DFT results

Compound  Symmetry  Method  Result  expt.
Mg2Si (dimagnesium silicide)  Fm-3m, cubic  PBE+D3  static dielectric constant 21.7  static permittivity 20 (300 K, quoted from Madelung's handbook)
A15 trimolybdenum silicide  Pm-3n, cubic  revPBE+D3  elastic constant C33 537 GPa; elastic constant C44 128 GPa; elastic constant C66 128 GPa  C44 130 GPa (single crystal, nanoindentation)